Computed values

When Ta6Ge2P (P-62m) is calculated with PET-OMat-S (machine-learned potential) (remark: without LO-TO splitting), the highest-frequency Γ mode without LO–TO splitting is 449 cm-1.
We ran HSE06 on PdNi2Ga (P4/mmm) (-0.8% biaxial strain in the (110) plane) (remark: doubtful: it relaxed to a cell whose proportions differ from the given one's by over 8%; without LO-TO splitting) and found that its highest-frequency Γ mode without LO–TO splitting is 250 cm-1.
We ran rVV10 on LuScSe₂BrCl (Pmm2) (on the lattice of LuScS2BrCl) (remark: without LO-TO splitting) and found that its highest-frequency Γ mode without LO–TO splitting is 287 cm-1.
When ferroelectric LiNbO3 (R3c) is calculated with PBEsol (remark: without LO-TO splitting), the highest-frequency Γ mode without LO–TO splitting is 877 cm-1. In the lab, LiNbO3 (R-3) shows a highest zone-centre phonon of 738 cm⁻¹ (powder, Raman scattering).
We ran r2SCAN on ordered Mg₀.₇₅Zn₀.₂₅Se₀.₂₅Te₀.₇₅ (Cm) (+1.5% biaxial strain in the (100) plane) (remark: without LO-TO splitting) and found that its highest-frequency Γ mode without LO–TO splitting is 284 cm-1.
When Ti₃GaAl₂ (Cmmm) is calculated with PBEsol (remark: without LO-TO splitting), the highest-frequency Γ mode without LO–TO splitting is 330 cm-1.
We ran PBEsol on Ca₂Sn (Fm3̄m) (on the lattice of Ca2Ge) (remark: without LO-TO splitting) and found that its highest-frequency Γ mode without LO–TO splitting is 207 cm-1.
When CuScS₂ (I4̄2d) is calculated with PBEsol (remark: without LO-TO splitting), the highest-frequency Γ mode without LO–TO splitting is 366 cm-1.
We ran PBEsol on LaRh₂B₂C (I4/mmm) (on the lattice of LaRh2B2N) (remark: without LO-TO splitting) and found that its highest-frequency Γ mode without LO–TO splitting is 1311 cm-1.
We ran GFN1-xTB (tight binding) on ordered Sn₀.₂Si₀.₈C (I4̄) (remark: without LO-TO splitting) and found that its highest-frequency Γ mode without LO–TO splitting is 784 cm-1.
When CdHOBr (P6₃mc) is calculated with r²SCAN+D3(BJ) (remark: without LO-TO splitting), the highest-frequency Γ mode without LO–TO splitting is 3708 cm-1.
We ran PBEsol on Y4BiP2Se (P2/m) (remark: without LO-TO splitting) and found that its highest-frequency Γ mode without LO–TO splitting is 298 cm-1.